Simulation summary

| compound | symmetry | case | method | remark | result | experimental value |
|---|---|---|---|---|---|---|
| In6PAs5 | P-4m2 | - | DFT-PBEsol | - | C44 35.79 GPa; ν_VRH 0.297; empirically estimated Vickers hardness 4.061 GPa; longitudinal wave velocity of the polycrystalline aggregate 4.130 km s⁻¹; v_t (polycrystal) 2.219 km s⁻¹; Debye temperature from elastic wave velocities 243.7 K | - |
| MnGa2Se4 | I-4 | - | B3LYP | - | lowest optical-branch frequency at the BZ center (negative for an imaginary mode) 76.82 cm-1 | - |
| Fe2Pd4CuPt | Cmmm | at 12 GPa | AM05 | - | net magnetization 0.9 Bohr magnetons per atom | - |
| Sc4SnC2Sb | P-6m2 | - | hybrid DFT (HSE06) | - | volume per atom 18 Å^3/atom | - |
| Ni2PdCu3P6 | R-3 | - | DFT-PBEsol | - | E_form -0.2 eV/atom | - |
| Mg4SnSe2Te3 | R3m | biaxial ε_∥ = +1%, (0001) plane | PET-OMat-S (machine-learned potential) | without LO-TO splitting | highest phonon wavenumber at q = 0 (without LO–TO splitting) 273 cm-1 | - |
| ilmenite-type LiNbO3 | R-3 | -2% biaxial strain in the (11-20) plane | hybrid DFT (HSE06) | without LO-TO splitting | highest phonon wavenumber at q = 0 (without LO–TO splitting) 815 cm-1 | unstrained LiNbO3 (R-3): highest zone-centre phonon = 738 cm⁻¹ (powder, Raman scattering) |
| Li2CdSnSe2Te2 | C2 | - | DFT-PBEsol | without LO-TO splitting | highest phonon wavenumber at q = 0 (without LO–TO splitting) 365 cm-1 | - |
| ordered MgS0.2Te0.8 | I-4 | - | DFT-PBEsol | - | static dielectric constant κ 8 | - |
| TiNbMoCu | F-43m | biaxial ε_∥ = -0.5%, (001) plane | AM05 | - | average DOS within approximately ±0.2 eV of the Fermi level 0.994 states/eV per atom; mean Fermi velocity ⟨v_F⟩ 3.401 10⁵ m/s; elastic strain energy 0.383 meV/atom; avg. in-plane stress (+ = tension) -0.748 GPa | - |
| Cs2KI3 | P-3m1 | - | G0W0+BSE | - | n at 589 nm including e–h interaction 1.732 | - |
| ordered Si0.5Ge0.25Sn0.25 | P3m1 | at p = 1.5 GPa | DFT (r2SCAN) | - | lattice parameter along the a axis 4.027 angstrom; c-axis lattice parameter 6.719 angstrom; crystal density 4.356 g/cm³; mean distance to the closest neighbouring atom 2.438 angstrom; shortest Ge–neighbor distance in the first coordination shell 2.389 angstrom; distance from Ge to its farthest first-shell neighbor 2.547 angstrom | - |
| TiAuZnAl | Pmmm | - | SG4 | - | average DOS within approximately ±0.2 eV of the Fermi level 0.549 states/eV per atom; mean Fermi velocity ⟨v_F⟩ 4.481 10⁵ m/s | - |
| MgTe | R-3m | biaxial ε_∥ = -0.5%, (0001) plane | rev-vdW-DF2 | - | volume per atom 33 Å^3/atom | unstrained MgTe (P63mc): volume = 33.00 Å³/atom (diffraction) |
| ordered In0.25Al0.75N | P3m1 | using the GaAl3N4 cell parameters | evGW0@PBEsol | - | calculated smallest valence-to-conduction band gap at the same k-point 3.171 eV | - |
| ordered Mg0.5Cd0.5Te0.25S0.75 | Cm | - | DFT-PBEsol | - | effective mass of electrons 0.17 m_0 | - |
| VPd2Ni | P4/mmm | - | SevenNet-l3i5 (machine-learned potential) | - | incompressibility 179 GPa | - |
| CsRbKNaS2 | Pmm2 | - | DFT-PBEsol | - | static dielectric constant κ 12 | - |
| Ga3AlBP5 | R3m | - | hybrid DFT (HSE06) | - | volume per atom 19 Å^3/atom | - |
| Ti2TaMo3 | P3m1 | - | optB88-vdW | - | average DOS within approximately ±0.2 eV of the Fermi level 1.176 states/eV per atom | - |
| ordered Sr0.5Ca0.5SbO2Cl | Amm2 | - | DFT (LDA) | doubtful | harmonic mean of the directional hole effective masses 1.703 m_0 | - |
| Zn4SbPN6 | Cm | - | MACE-MPA-0 (machine-learned potential) | without LO-TO splitting | highest phonon wavenumber at q = 0 (without LO–TO splitting) 818 cm-1 | - |
| MgZnCdSe2Te | P1 | - | DFT-PBEsol | doubtful | static dielectric constant κ 10 | - |
| Cu4Zn2Ge2Se5S3 | P1 | - | DFT (r2SCAN) | - | effective mass of electrons 0.11 m_0 | - |